Formula  Symmetry  Case  Theory  Volume [Å^3/atom]  lab value
ordered Si₀.₅Ge₀.₁₂₅Sn₀.₃₇₅  P2, monoclinic  +3% uniaxial strain along [010]  PET-MAD-S 1.6 (machine-learned potential)  26  -
hexagonal close-packed osmium  -  at 6 GPa  PBEsol  14  Os (P63/mmc) at ambient pressure: volume 13.99 Å³/atom (diffraction)
C (carbon)  R3̄m, rhombohedral  -0.8% biaxial strain in the (0001) plane  rev-vdW-DF2  9  unstrained C (Fd-3m): volume 5.67 Å³/atom (313 K, diffraction)
Pb3ZrTi2O9  Cmmm  at 1.5 GPa  r2SCAN  13  -
Ba₂SrO₃  P3̄m1, trigonal  at 3 GPa  PBEsol  19  -
alpha-gallia  -  +1% biaxial strain in the (0001) plane  GFN1-xTB (tight binding)  11  unstrained Ga2O3 (C2/m): volume 10.44 Å³/atom (273 K, diffraction)
MgSn₂CdS₄  Cmmm, orthorhombic  at 4 GPa  PET-OMAD-S (machine-learned potential)  20  -
Ba2CaMoO6  Fm-3m  -  PBEsol  15  volume 14.71 Å³/atom (diffraction)